Calculated properties

compound  space group  system  theory  remark  result  experiment
K<sub>2</sub>ZnSnTe<sub>4</sub>  I-42m, No. 121  -  DFT-r2SCAN  -  D<sub>calc</sub> 4.746 g/cm³; average nearest-neighbor distance 2.938 angstrom; a-axis lattice constant 8.692 angstrom; lattice parameter c 7.157 angstrom; average distance from K to its 10 nearest neighbors 3.669 angstrom  -
Ca2RhCuGa  Imm2  at 1.5 GPa  DFT-HSE06  without LO-TO splitting  highest phonon wavenumber at q = 0 (without LO–TO splitting) 237 1/cm  -
Ge<sub>5</sub>Si<sub>2</sub>C  P3m1, No. 156  [11-20] axis strained uniaxially by -0.75%  DFT-r2SCAN  -  frequency of the lowest Γ-point optical mode (negative values denote imaginary frequencies) 63.08 1/cm  -
3R-copper indium oxide  -  shear strain of +2.4% between the [11-20] and [1-100] directions  HISS  -  computed smallest valence-to-conduction band gap at the same k-point 3.677 eV; elastic strain energy 1.524 meV/atom; tangential stress 1.508 GPa  -
Mo2Ru3Ni  P3m1  +2.25% shear strain between [11-20] and [1-100]  DFT-PBEsol  -  frequency of the lowest Γ-point optical mode (negative values denote imaginary frequencies) 66.62 1/cm  -
FrRbKNaOBr<sub>2</sub>  Imm2, No. 44  -  PET-MAD-S 1.6+D3(BJ) (machine-learned potential)  -  cell volume per atom 32.1 Å³ per atom  -
MgCdZn2S4  Cm  -  DFT-HSE06  -  electron effective mass m* 0.21 m_0  -
NbW  Cmmm  at 2.5 GPa  DFT-r2SCAN  -  density of electronic states g(E) within roughly 0.2 eV on either side of the Fermi level 0.640 states/eV per atom; average electron speed at the Fermi level 7.343 10⁵ m/s; direction-averaged ω<sub>p</sub> 8.146 eV; product of resistivity and electron mean free path, averaged over directions 6.785 10⁻¹⁶ Ω m²  -
Ag<sub>3</sub>VSe<sub>4</sub>  P-43m, No. 215  -  PET-MAD-S 1.6+D3(BJ) (machine-learned potential)  -  Hill shear modulus 10.44 GPa; Hill Young's modulus E<sub>H</sub> 26.91 GPa; elastic stiffness coefficient c<sub>11</sub> 42.75 GPa; elastic stiffness coefficient c<sub>12</sub> 10.48 GPa; elastic stiffness coefficient c<sub>44</sub> 7.74 GPa; isotropic Poisson ratio (VRH) 0.289  -
Li2CdSnTe3Se  Cm  -  DFT-HSE06  -  computed band gap E<sub>g</sub> 1.56 eV  -
ZnZr<sub>3</sub>Ti<sub>2</sub>  P4/mmm, No. 123  -  r2SCAN+SOC  -  formation energy -0.05 eV per atom  -
Al<sub>4</sub>NP<sub>3</sub>  R3m, No. 160  -  DFT-HSE06  -  electron effective mass m* 0.23 m_0  -
ordered FrCl<sub>0.25</sub>Br<sub>0.75</sub>  Pm-3m, No. 221  -  DFT-PBEsol  -  Hill shear modulus 5.46 GPa; Hill Young's modulus E<sub>H</sub> 14.32 GPa; elastic stiffness coefficient c<sub>11</sub> 30.01 GPa; elastic stiffness coefficient c<sub>12</sub> 4.06 GPa; elastic stiffness coefficient c<sub>44</sub> 2.78 GPa  -
La<sub>5</sub>Ga  Cmmm, No. 65  -  DFT-r2SCAN  -  a-axis lattice constant 5.035 angstrom; lattice parameter c 4.733 angstrom; D<sub>calc</sub> 6.545 g/cm³; average nearest-neighbor distance 3.409 angstrom  -
CdSnGe<sub>2</sub>O<sub>6</sub>  R3, No. 146  -  r2SCAN+rVV10  -  cell volume per atom 13.2 Å³ per atom  -
Zn<sub>4</sub>SeSPo<sub>2</sub>  I-4, No. 82  -  PET-MAD-S 1.6 (machine-learned potential)  -  frequency of the lowest Γ-point optical mode (negative values denote imaginary frequencies) 51.58 1/cm  -
SrMgZn<sub>4</sub>  P6/mmm, No. 191  -  DFT-r2SCAN  -  formation energy -0.25 eV per atom  -
B2S2Te9  C2  -  rVV10  -  frequency of the lowest Γ-point optical mode (negative values denote imaginary frequencies) 23.67 1/cm  -
LiCuSc<sub>2</sub>Se<sub>4</sub>  I-42m, No. 121  -  DFT-PBEsol  without LO-TO splitting  highest phonon wavenumber at q = 0 (without LO–TO splitting) 324 1/cm  -
Li<sub>3</sub>AlGa<sub>2</sub>O<sub>6</sub>  C2/m, No. 12  -  DFT-PBEsol  without LO-TO splitting  highest phonon wavenumber at q = 0 (without LO–TO splitting) 603 1/cm  -
Hg<sub>3</sub>Zn<sub>3</sub>Se<sub>5</sub>Te  P3m1, No. 156  -  DFT-r2SCAN  -  D<sub>calc</sub> 6.756 g/cm³; average nearest-neighbor distance 2.552 angstrom; a-axis lattice constant 4.225 angstrom; lattice parameter c 20.99 angstrom; average Hg-site bond length (4 nearest neighbors) 2.652 angstrom  -
Fe<sub>2</sub>AlB<sub>2</sub> MAB phase  -  -  SevenNet-l3i5 (machine-learned potential)  -  cell volume per atom 9.2 Å³ per atom  volume = 9.28 Å³/atom (diffraction)
W2N  P63/mmc  +1.6% biaxial strain in the (0001) plane  DFT-HSE06  -  density of electronic states g(E) within roughly 0.2 eV on either side of the Fermi level 0.451 states/eV per atom; elastic strain energy 15.62 meV/atom; half-trace of the in-plane stress tensor (compression negative) 12.51 GPa  -
InBPAs  P3m1, No. 156  -  PET-OMAD-S (machine-learned potential)  -  Hill shear modulus 43.12 GPa; Hill Young's modulus E<sub>H</sub> 109.2 GPa; elastic stiffness coefficient c<sub>11</sub> 121.6 GPa; elastic stiffness coefficient c<sub>12</sub> 42.21 GPa; elastic stiffness coefficient c<sub>13</sub> 44.61 GPa; elastic stiffness coefficient c<sub>33</sub> 216.9 GPa  -